First-principles data

Q: What does DFT-PBEsol give for Mg2CdZn3Se6 (P3m1)?
A: The volume is 24.5 Å^3/atom.

Task: estimate the vdW-DF-C09 result for KLaFeTaO6 (F-43m, #216).
Answer: average DOS within approximately ±0.2 eV of the Fermi level 0.243 states/eV per atom, electron spin polarization in an energy window around E_F 7.50 % and maximum local spin moment 3.852 μ_B

Q: What does DFT-PBEsol give for AlNbO4 (P21/c, #14) (at 3 GPa)?
A: The longest O–neighbour distance in the first coordination sphere is 2.023 angstrom and the volume change is -1.163 %.

Q: What does BLYP give for hcp Mg (P63/mmc, #194)?
A: The volume is 23.2 Å^3/atom.
When Mg (P63/mmc) is measured, the volume is 23.79 Å³/atom (diffraction).